Calculated properties

With PBEsol, we obtain for ZnSc2HfO6 in R-3 an electron effective mass of 2.30 m_e.

With r2SCAN, we obtain for Ca2AuCuP2 in P-6m2 (+1% biaxial strain in the (10-10) plane) a unit cell dimension c of 7.999 Å, a ρ_calc of 5.580 g/cc, a mean nearest-neighbor separation of 2.622 Å, a shortest P–neighbor distance in the first coordination shell of 2.384 Å, a largest P–ligand distance in the first coordination shell of 2.410 Å and a strain component in the direction normal to (10-10) of -0.581 %.

Calculations on BaAlSiF in P4/nmm with r2SCAN yield a formation energy of -1.82 eV per atom.

Calculations on zirconium trisulfide in P21/m (+2% strain applied along the [100] axis) with LDA yield a theoretical minimum vertical band gap of 1.030 eV. When unstrained ZrS3 (ZrSe3 type, P21/m) is measured, the smallest direct gap is 2.57 eV (single crystal, E perpendicular to b, optical absorption).

Calculations on NbMo5 in Cmmm with LDA yield a mean atomic volume of 15.4 A^3/atom.

With rev-vdW-DF2, we obtain for ordered AlP0.2As0.8 in I-4m2 a v_t (polycrystal) of 3.523 km s⁻¹ and a Debye characteristic temperature from elastic data of 409.9 K.

With r2SCAN, we obtain for Hg3NCl3 in Pm an electron effective mass of 0.21 m_e.

Calculations on TaP in I41md (-1.6% biaxial strain in the (001) plane) with r2SCAN (remark: without LO-TO splitting) yield a top zone-centre optical mode of 416 cm^-1. Experimentally, unstrained TaP (I41md) has a highest zone-centre phonon of 411 cm⁻¹ (single crystal, Raman at room temperature).

Calculations on KHBr2 in R-3m (-3.6% uniaxial strain along [1-100]) with PET-OMat-S (machine-learned potential) yield a mean atomic volume of 37.6 A^3/atom.

Calculations on RuIr7 in Fm-3m with PET-OMAD-S (machine-learned potential) yield a lowest optical phonon frequency at Γ (imaginary shown as negative) of 119.3 cm^-1.

Calculations on NaSr2InI4Br2 in P1 with GAM yield a hole effective mass m_h* harmonically averaged over directions of 3.497 m_e.

Calculations on tetradymite-type Bi2Te2Se (+3% strain applied along the [1-100] axis) with PET-OMat-S+D3(BJ) (machine-learned potential) yield a mean atomic volume of 31.9 A^3/atom.

With RPA@r²SCAN, we obtain for MgScNO in P4/mmm a formation energy of -2.50 eV per atom.

With r2SCAN, we obtain for RbIrS2 in P-3m1 a hole effective mass m_h* harmonically averaged over directions of 0.950 m_e.

With HSE06, we obtain for V4MoAl in P4/mmm (under an applied pressure of 6 GPa) (remark: without LO-TO splitting) a top zone-centre optical mode of 367 cm^-1.

With r2SCAN, we obtain for Ba2LuO3Br in P4/nmm a hole effective mass m_h* harmonically averaged over directions of 1.509 m_e.

With MACE-MPA-0 (machine-learned potential), we obtain for YMo2Al4 in I4/mmm a lowest optical phonon frequency at Γ (imaginary shown as negative) of 105.1 cm^-1.

Calculations on Sc3CoPt2 in P4/mmm with HISS yield a magnetic moment per atom of 0.13 μ_B/atom.

With PBEsol, we obtain for LaC3O6H3 in R3m (on the lattice of LuC3O6H3) (remark: without LO-TO splitting) a top zone-centre optical mode of 2974 cm^-1.

Calculations on Pt4CuAgGa2 in Cmmm with PET-OMat-S (machine-learned potential) yield a Debye characteristic temperature from elastic data of 226.9 K.

Calculations on magnesium selenide in R3m with HSE06 yield a theoretical energy gap of 3.65 eV. Measurements on MgSe (zincblende, F-43m) find a band gap of 4.0 eV.

With PBEsol, we obtain for AgScIrPt in F-43m (remark: doubtful: the cell is unstable against strain in DFT) an elastic stiffness coefficient c11 of 166.9 GPa, an elastic stiffness coefficient c12 of 191.2 GPa and an elastic stiffness coefficient c44 of 104.1 GPa.

With HSE06, we obtain for Ag2Cu3In in P-62m a theoretical energy gap of 0.00 eV.

Calculations on MgCdHgZnS4 in Pm with PBEsol yield a mean atomic volume of 22.8 A^3/atom.

With HSE12, we obtain for NbCoIrSi2 in I-4m2 a mean atomic volume of 13.6 A^3/atom.

With PBEsol+DMFT, we obtain for Sr2NbO4 in I4/mmm (ε = +2% along [110], all other strain components zero) a largest lasting magnetic moment of any d shell in the paramagnetic regime of 0.385 Bohr magnetons, a max. instantaneous d moment of 1.494 Bohr magnetons and a quasi-particle mass in units of the bare band mass of 1.400.

Calculations on wurtzite indium phosphide with PBEsol on HSE06 bands+SOC yield an isotropic average of the electron mobility at room temperature of 3433 cm²/(V s), an electron mobility perpendicular to the c axis at room temperature of 3209 cm²/(V s), an electron mobility along the c axis at room temperature of 3880 cm²/(V s), an electron mobility (strain-plane average, 300 K) of 3545 cm²/(V s), a μ_e,⊥(300 K) along the strain-plane normal of 3209 cm²/(V s) and a directionally averaged hole mobility at room temperature of 135.3 cm²/(V s). Experimentally, InP (F-43m) has an electron mobility of 4500 cm²/(V s) (298 K, representative value). Experimentally, InP (cubic, -43m, F-43m) has an electron mobility of 4600 cm²/(V s) (300 K, undoped). Experimentally, InP (phase not stated) has a hole mobility of 150 cm²/(V s) (high-purity, undoped). Experimentally, InP (zincblende, F-43m) has an electron mobility of 0.47 m²/(V s) (293 K).

Calculations on Ba2TiSnO6 in Fm-3m with MS2 yield a formation energy of -2.91 eV per atom.

With r2SCAN, we obtain for Al2InP3 in P6322 a unit cell dimension a of 6.405 Å, a unit cell dimension c of 6.022 Å, a ρ_calc of 4.062 g/cc, a mean nearest-neighbor separation of 2.579 Å, a shortest Al–neighbor distance in the first coordination shell of 2.545 Å and a largest Al–ligand distance in the first coordination shell of 2.647 Å.

Calculations on CaMgSbI in R-3m with r²SCAN+D3(BJ) yield a lowest optical phonon frequency at Γ (imaginary shown as negative) of 37.07 cm^-1.

With PET-MAD-S 1.6 (machine-learned potential), we obtain for Mg2PtCu in P4/mmm (remark: doubtful: it relaxed to a cell whose proportions differ from the given one's by over 8%) a lowest optical phonon frequency at Γ (imaginary shown as negative) of -41.83 cm^-1.

With HSE06, we obtain for K3Ta2NbO9 in Cmmm a mean atomic volume of 12.7 A^3/atom.